Computed values

When TaNbAsP (Imm2) is calculated with PET-OMat-S (machine-learned potential), the Hill-averaged shear modulus GH is 100.1 GPa and the Young's modulus (Voigt–Reuss–Hill average) is 253.6 GPa.
We ran PBEsol on orthorhombic ordered Ga0.6Al0.4As0.2Sb0.8 (Imm2, #44) and found that its Hill-averaged shear modulus GH is 31.47 GPa, its Young's modulus (Voigt–Reuss–Hill average) is 79.33 GPa, its Poisson's ratio (Voigt–Reuss–Hill average) is 0.261 and its Vickers hardness predicted by an empirical model is 4.751 GPa.
We ran PBEsol on rhombohedral InAlO3 (R32, #155) and found that its Hill-averaged shear modulus GH is 90.11 GPa, its Young's modulus (Voigt–Reuss–Hill average) is 235.2 GPa, its elastic tensor component C11 is 355.2 GPa, its elastic tensor component C12 is 169.9 GPa, its elastic tensor component C13 is 121.3 GPa and its elastic tensor component C33 is 293.7 GPa.
When monoclinic Zn3Ti2Ge3 (C2/m, #12) is calculated with PET-OMat-S (machine-learned potential), the Hill-averaged shear modulus GH is 43.33 GPa, the Young's modulus (Voigt–Reuss–Hill average) is 112.3 GPa and the Poisson's ratio (Voigt–Reuss–Hill average) is 0.296.
When cubic LiInW2O6 (Fm-3m, #225) is calculated with PET-MAD-S 1.6 (machine-learned potential), the Hill-averaged shear modulus GH is 99.68 GPa, the Young's modulus (Voigt–Reuss–Hill average) is 259.7 GPa, the largest normal-mode wavenumber at the simulation cell's Brillouin-zone center is 810.9 cm-1, the Poisson's ratio (Voigt–Reuss–Hill average) is 0.303, the longitudinal sound velocity vl (polycrystalline) is 6.623 km/s and the S-wave velocity of the polycrystalline material is 3.522 km/s.
We ran PBE on rhombohedral ordered Mg0.5Zn0.5SnO3 (R3, #146) and found that its Hill-averaged shear modulus GH is 57.92 GPa, its Young's modulus (Voigt–Reuss–Hill average) is 152.9 GPa, its largest normal-mode wavenumber at the simulation cell's Brillouin-zone center is 590.4 cm-1, its ΔE_mix vs. R-3 ZnSnO3 and R-3 MgSnO3 is -1.967 meV/atom and its hole eff. mass (directional harmonic avg.) is 2.218 m_e.
We ran PET-OMat-S (machine-learned potential) on Cd2Zn6S6TeSe (Pm) and found that its Hill-averaged shear modulus GH is 24.65 GPa, its Young's modulus (Voigt–Reuss–Hill average) is 64.67 GPa, its largest normal-mode wavenumber at the simulation cell's Brillouin-zone center is 318.3 cm-1, its ΔE_mix vs. R3m CdZn3S3Se and R3m CdZn3S3Te is 1.216 meV/atom, its Poisson's ratio (Voigt–Reuss–Hill average) is 0.311 and its longitudinal sound velocity vl (polycrystalline) is 4.452 km/s.
We ran PET-OMat-S (machine-learned potential) on Li3Mo2AlO6 (C2/m) and found that its Hill-averaged shear modulus GH is 57.89 GPa and its Young's modulus (Voigt–Reuss–Hill average) is 143.8 GPa.
When rhombohedral Au6AsPS6 (R3, #146) is calculated with PET-MAD-S 1.6 (machine-learned potential), the Hill-averaged shear modulus GH is 8.87 GPa, the Young's modulus (Voigt–Reuss–Hill average) is 24.18 GPa, the largest normal-mode wavenumber at the simulation cell's Brillouin-zone center is 415.2 cm-1, the ΔE_mix vs. R3c Au3AsS3 and R3c Au3PS3 is 0.938 meV/atom, the Poisson's ratio (Voigt–Reuss–Hill average) is 0.362 and the longitudinal sound velocity vl (polycrystalline) is 2.272 km/s.
When rhombohedral ordered SnSe0.5S1.5 (R-3m, #166) is calculated with PBE, the Hill-averaged shear modulus GH is 23.23 GPa, the Young's modulus (Voigt–Reuss–Hill average) is 57.35 GPa, the ΔE_mix vs. Fd-3m SnS2 and Fd-3m SnSe2 is 2.074 meV/atom, the Poisson's ratio (Voigt–Reuss–Hill average) is 0.235, the longitudinal sound velocity vl (polycrystalline) is 3.858 km/s and the S-wave velocity of the polycrystalline material is 2.272 km/s.
When alpha-Sn (Fd-3m) is calculated with GFN1-xTB (tight binding), the Hill-averaged shear modulus GH is 16.85 GPa, the Young's modulus (Voigt–Reuss–Hill average) is 46.13 GPa, the elastic tensor component C11 is 74.50 GPa, the elastic tensor component C12 is 50.95 GPa, the elastic tensor component C44 is 21.41 GPa and the Poisson's ratio (Voigt–Reuss–Hill average) is 0.369. Measurements on it find a C11 of 69 GPa (inelastic neutron scattering), a C12 of 29.3 GPa (inelastic neutron scattering) and a C44 of 36.2 GPa (gray tin, 300 K). Measurements on Sn (I41/amd) find a shear modulus of 17.2 GPa and a Young's modulus of 55 GPa (polycrystal, rolled). Measurements on Sn (beta (white tin), I41/amd) find a Poisson's ratio of 0.33.
When AlIn2Ga9Se3S9 (P31m) is calculated with MACE-MPA-0+D3(BJ) (machine-learned potential), the Hill-averaged shear modulus GH is 22.15 GPa, the Young's modulus (Voigt–Reuss–Hill average) is 54.88 GPa, the largest normal-mode wavenumber at the simulation cell's Brillouin-zone center is 410.6 cm-1, the ΔE_mix vs. P3m1 InGa3SeS3 and P3m1 AlGa3SeS3 is -2.549 meV/atom and the Poisson's ratio (Voigt–Reuss–Hill average) is 0.239.
We ran PET-MAD-S 1.6 (machine-learned potential) on monoclinic Ta2WMo2 (C2/m, #12) and found that its Hill-averaged shear modulus GH is 78.63 GPa and its Young's modulus (Voigt–Reuss–Hill average) is 206.6 GPa.
When monoclinic lutetium pyrosilicate (C2/m, #12) is calculated with MACE-MPA-0 (machine-learned potential), the Hill-averaged shear modulus GH is 70.67 GPa and the Young's modulus (Voigt–Reuss–Hill average) is 183.9 GPa. As measured, Lu2Si2O7 (C2/m) has a Young's modulus of 178 GPa.
When SnF2 (Fm-3m) is calculated with PBEsol, the Hill-averaged shear modulus GH is 22.31 GPa, the Young's modulus (Voigt–Reuss–Hill average) is 61.21 GPa, the elastic tensor component C11 is 115.3 GPa, the elastic tensor component C12 is 61.89 GPa, the elastic tensor component C44 is 19.77 GPa and the largest normal-mode wavenumber at the simulation cell's Brillouin-zone center is 318.5 cm-1. When SnF2 (monoclinic, C2/c) is measured, the shear modulus is 12.06 GPa (single crystal, 293 K, Hill average of single-crystal constants, ultrasonic pulse).
When rhombohedral Na2Sr6BiSbO12 (R-3, #148) is calculated with SevenNet-0+D3(BJ) (machine-learned potential), the Hill-averaged shear modulus GH is 48.90 GPa, the Young's modulus (Voigt–Reuss–Hill average) is 124.2 GPa, the largest normal-mode wavenumber at the simulation cell's Brillouin-zone center is 621.2 cm-1, the ΔE_mix vs. R-3c NaSr3BiO6 and R-3c NaSr3SbO6 is 0.870 meV/atom, the Poisson's ratio (Voigt–Reuss–Hill average) is 0.270 and the longitudinal sound velocity vl (polycrystalline) is 5.316 km/s.